Calculated properties

Compound; Symmetry; System; Theory; Remark; Result; lab value
orthorhombic KBiS2 (potassium bismuth disulfide); Cmmm; 67% unlike-species pairs, P2/m ordering; MACE-MPA-0+D3(BJ) (machine-learned potential); -; volume 24.7 Å³/atom; KBiS2 (R-3m): volume = 27.18 Å³/atom (293 K, diffraction)
PbSn4Se5; I4/mmm; +2.4% biaxial strain in the (001) plane; DFT (PBEsol); -; mean in-plane stress, positive in tension 3.146 GPa; -
tetragonal Tl2CsScF6; I4/m; -; PET-MAD-S 1.6+D3(BJ) (machine-learned potential); without LO-TO splitting; top optical phonon 505 cm-1; -
tetragonal BaSrNiAsO6; P4/nmm; -; rSCAN; doubtful: it includes the strain energy of another functional's geometry; energy relative to the F-43m order -12.81 meV/atom; -
monoclinic ordered PbS0.5Se0.5; C2/m; -; rSCAN; doubtful; hole mass (harmonic mean over directions) 0.141 m_e; -
trigonal YAl3N4; P3m1; -; DFT (PBEsol); -; "density 3.873 g/cm³; mean distance to the nearest neighbour 1.929 Å; lattice constant a 3.250 Å; lattice constant c 10.59 Å; mean distance from the Y site to its 4 nearest neighbours 2.167 Å"; -
6H-zinc monosulfide; P63mc; -; DFT (PBE); -; "shear modulus (Hill average) 33.15 GPa; Young's modulus (Hill average) 85.80 GPa; elastic constant C11 116.8 GPa; elastic constant C12 51.92 GPa; elastic constant C13 38.76 GPa"; "ZnS (F-43m): Young's modulus = 74 GPa (polycrystal, standard CVD); ZnS (sphalerite, F-43m): shear modulus = 32.3 GPa (isotropic polycrystalline average)"
tetragonal Sr2GaTaO6 (strontium gallium tantalate); I4/m; biaxial ε∥ = +0.5%, (001) plane; DFT (PBE); -; strain normal to the (001) plane -0.442 %; -
rhombohedral Zn3CdSnSiO8; R3m; -; vdW-DF2; -; calculated smallest direct gap 0.676 eV; -
monoclinic Ta4Cr2N3; C2/m; -; MACE-MPA-0 (machine-learned potential); -; lowest optical phonon at the zone centre (negative if imaginary) 81.27 cm⁻¹; -
Cu3Au-type Pt3In; -; -; revPBE; -; "density of states within about 0.2 eV of the Fermi level 0.782 states/eV per atom; mean Fermi velocity 3.794 10⁵ m/s"; -
tetragonal Cu2ZnHfSe4; I-42m; -; DFT (PBEsol); -; volume 22.5 Å³/atom; -
In2AlAs3; P3m1; -1.2% uniaxial strain along [11-20]; MACE-MPA-0 (machine-learned potential); -; "energy relative to the unstrained cell 0.792 meV/atom; uniaxial stress, positive in tension -0.776 GPa"; -
Ge3Si3N8; Pm; -1% uniaxial strain along [001]; DFT (PBE); -; "hole mass (harmonic mean over directions) 1.281 m_e; energy relative to the unstrained cell 0.926 meV/atom; uniaxial stress, positive in tension -2.425 GPa"; -
hexagonal NbMoSe4; P-6m2; biaxial ε∥ = +1.5%, (0001) plane; GFN1-xTB (tight binding); doubtful: it relaxed to a cell whose proportions differ from the given one's by over 8%; volume 19.3 Å³/atom; -
trigonal Ba2NF; P-3m1; biaxial ε∥ = +1.5%, (0001) plane; HSE06@PBE; -; calculated smallest direct gap 2.660 eV; -
Cd2ZnS3; C2; +1% biaxial strain in the (001) plane; DFT (PBE); -; hole mass (harmonic mean over directions) 0.322 m_e; -
orthorhombic MnCoNi2; Pmmm; -; DFT (PBEsol); -; volume 10.7 Å³/atom; -
orthorhombic ordered Mg0.2Zn0.8O; Imm2; uniaxial [010] strain of -1.2%; rigid-ion Morse (force field); -; volume 11.7 Å³/atom; -
trigonal GaScO3; P3m1; -; MACE-MPA-0 (machine-learned potential); -; energy of formation -2.66 eV/atom; -
orthorhombic ordered Zr0.25Ti0.75O2; Immm; biaxial ε∥ = +2%, (001) plane; DFT (PBEsol); -; volume 11.3 Å³/atom; -
tetragonal Cs2PbSnF6; P4/mmm; -; optB88-vdW; -; calculated band gap 2.06 eV; -
hcp aluminium; -; biaxial ε∥ = +1%, (0001) plane; rVV10; without LO-TO splitting; top optical phonon 314 cm-1; -
orthorhombic HfZrNb2O8; Pmm2; biaxial ε∥ = +1%, (001) plane; DFT (r2SCAN); -; calculated band gap 0.00 eV; -